mBJ run on NaAsSeTe (#156) finished: average electron effective mass = 0.29 m0
GFN1-xTB (tight binding) run on WMoS₄ (#160), +3% biaxial strain in the (0001) plane, other dimensions held (remark: doubtful: it relaxed to a cell whose proportions differ from the given one's by over 8%) finished: average electron effective mass = 0.79 m0
PBE+D3(BJ) run on Cs2Na2OBr2 (I4/mmm), on the lattice of Rb2Na2OBr2 finished: theoretical band gap = 0.7 eV
DFT (PBE) run on TaSbO5 (I4mm), at 4.5 GPa finished: lattice parameter along the a axis = 5.299 Å, lattice constant c = 9.035 Å, ρ = 5.010 g/cm3, mean nearest-neighbor separation = 1.887 Å, distance from tantalum to the closest atom in its first coordination shell = 1.844 Å, maximum distance from Ta to its first-shell neighbors = 1.921 Å
WC run on Nb finished: density of states within about 0.2 eV of the Fermi energy = 1.482 states/eV per atom, average electron speed at the Fermi level = 5.716 10⁵ m/s
RPBE run on Lu₂AuAlSe₅ (#156), at 0.5 GPa finished: theoretical band gap = 0.0 eV
DFT (PBEsol) run on Fe₂CoPt (#187) finished: density of states within about 0.2 eV of the Fermi energy = 1.148 states/eV per atom, average electron speed at the Fermi level = 2.507 10⁵ m/s, spin polarisation near the Fermi level = -62.38 %, largest atomic spin magnetic moment = 2.629 Bohr magnetons
HSE06@PBE run on PHF₂ (#19) finished: theoretical E_g^dir = 4.270 eV
MACE-MPA-0 (machine-learned potential) run on Mg₄TeO₇ (#216) finished: lowest optical phonon frequency at Γ (imaginary shown as negative) = 98.72 cm^-1
DFT (PBE) run on GaAlNP (#160) finished: second-order elastic constant C44 = 52.44 GPa
PBEsol+SOC run on TiNbAl₆ (#65) finished: density of states within about 0.2 eV of the Fermi energy = 0.317 states/eV per atom
PBEsol+D3 run on Sb₂S₃ (#12) finished: theoretical band gap = 0.6 eV; vs measured: Sb2S3 (orthorhombic, Pnma): band gap 1.7 eV (300 K)
PBE+D3(BJ) run on wurtzite HgTe (#186) (remark: without LO-TO splitting) finished: highest-frequency Γ mode without LO–TO splitting = 136 cm^-1; vs measured: HgTe (zinc blende, F-43m): highest zone-centre phonon 116 cm⁻¹ (film, 1.5 K, resonant Raman scattering)
hybrid DFT (HSE06) run on Sb₂PCl₂I, free-standing 2D crystal finished: theoretical E_g^dir = 1.652 eV
DFT (PBE) run on TiVO₄ (#31), +1.5% biaxial strain in the (001) plane finished: theoretical band gap = 0.0 eV
DFT (PBEsol) run on SnGe₃Si₂N₈ (#6), +3% biaxial strain in the (001) plane finished: mean atomic volume = 13 Å³/atom
DFT (LDA) run on RbVCrO6 (Imma) finished: ρ = 4.160 g/cm3, mean nearest-neighbor separation = 1.928 Å, lattice parameter along the a axis = 6.798 Å, b-axis length = 6.890 Å, lattice constant c = 9.694 Å, average distance from the Cr site to its 6 nearest neighbors = 1.784 Å
DFT (PBE) run on AlGaP₂ (#115) finished: ΔE_f = -0.5 eV per atom
HSE06@PBE run on Mg3ZnO4 (Cmmm), -3% biaxial strain in the (001) plane, other dimensions held finished: theoretical band gap = 5.8 eV
MACE-MPA-0 (machine-learned potential) run on Ga₃ScO₆ (#146) finished: second-order elastic constant C44 = 66.57 GPa, Poisson's ratio (Voigt–Reuss–Hill average) = 0.319, longitudinal sound velocity v_l (polycrystalline) = 7.113 km s⁻¹, transverse sound velocity v_t of the polycrystalline aggregate = 3.669 km s⁻¹, elastic-constant Debye temperature T_D = 558.9 K
DFT (PBE) run on Mn₃PtNi₈ (#123), +1.2% biaxial strain in the (001) plane finished: lattice parameter along the a axis = 3.673 Å, lattice constant c = 10.62 Å, ρ = 9.608 g/cm3, mean nearest-neighbor separation = 2.531 Å, distance from nickel to the closest atom in its first coordination shell = 2.517 Å, maximum distance from Ni to its first-shell neighbors = 2.619 Å
MACE-MPA-0 (machine-learned potential) run on TaNb₃N₄ (#166), at 4.5 GPa finished: mean atomic volume = 11 Å³/atom
PET-OMat-S+D3(BJ) (machine-learned potential) run on YTaO₄ (#4), +1.6% biaxial strain in the (001) plane finished: mean atomic volume = 12 Å³/atom; vs measured: unstrained YTaO4 (P2/c): volume 12.22 Å³/atom (diffraction)
DFT (PBE) run on ScGaAl₂N₄ (#6) finished: Voigt–Reuss–Hill shear modulus = 81.41 GPa, Hill-averaged Young's modulus = 210.5 GPa, Poisson's ratio (Voigt–Reuss–Hill average) = 0.293, longitudinal sound velocity v_l (polycrystalline) = 8.411 km s⁻¹, transverse sound velocity v_t of the polycrystalline aggregate = 4.554 km s⁻¹
PET-MAD-S 1.6 (machine-learned potential) run on W5Ge3Si7 (Fmm2), +2% uniaxial strain along [100], other dimensions held finished: E_strained − E_unstrained = 6.983 meV atom⁻¹, applied uniaxial stress (σ > 0 for tension) = 7.995 GPa
r²SCAN+rVV10 run on Fe₂Ni₃ (#166), +1.5% biaxial strain in the (0001) plane finished: magnetic moment = 1.5 μB/atom; vs measured: unstrained Fe0.4Ni0.6 (alloy, Fm-3m): saturation moment per atom 1.45 μB
revPBE run on LaTaO₄ (#115) finished: average electron effective mass = 0.85 m0
DFT (r2SCAN) run on VN (P63mc) (remark: doubtful: it includes the strain energy of another functional's geometry) finished: energy relative to the P63/mmc phase = 305.3 meV atom⁻¹
MACE-MPA-0 (machine-learned potential) run on NbTi₂O₆ (#164) finished: second-order elastic constant C11 = 308.8 GPa, second-order elastic constant C12 = 147.4 GPa, second-order elastic constant C13 = 203.3 GPa, second-order elastic constant C33 = 249.6 GPa, second-order elastic constant C44 = 129.7 GPa
DFT (PBEsol) run on HfSn₃S₈ (#65), at 1.5 GPa finished: density of states within about 0.4 eV of the Fermi energy = 0.418 states/eV per atom
GW (G0W0 from PBE) run on ZrSe₂ (#137) finished: theoretical E_g^dir = 1.082 eV; vs measured: ZrSe2 (P-3m1): smallest direct gap 1.61 eV
PET-OMAD-S+D3(BJ) (machine-learned potential) run on HfSSe (#156), +1% uniaxial strain along [11-20] finished: E_strained − E_unstrained = 0.699 meV atom⁻¹, applied uniaxial stress (σ > 0 for tension) = 1.086 GPa